Simulation summary

| Formula | Symmetry | experiment | Theory | Result |
|---|---|---|---|---|
| tetragonal Ru2Ge3 | - | a = 5.67, c = 9.184 Å (diffraction) | rVV10 | length of lattice vector a 5.838 Å; unit-cell parameter c 9.467 Å |
| K2CuIn3Se6 | C2/c | - | optB86b-vdW | length of lattice vector a 11.521 Å; length of lattice vector b 11.524 Å; unit-cell parameter c 21.386 Å; β angle 97.92 degrees |
| alpha-ThSi2-type LaSi2 | - | a = 4.281, c = 13.75 Å (diffraction) | revTPSS | length of lattice vector a 4.282 Å; unit-cell parameter c 13.859 Å |
| LiGaO2 | Pna21 | a = 5.402, b = 6.372, c = 5.007 Å (orthorhombic wurtzite-like, 300 K, Pna21 setting, on the paper's own axes) | LDA | length of lattice vector a 5.331 Å; length of lattice vector b 6.256 Å; unit-cell parameter c 4.939 Å |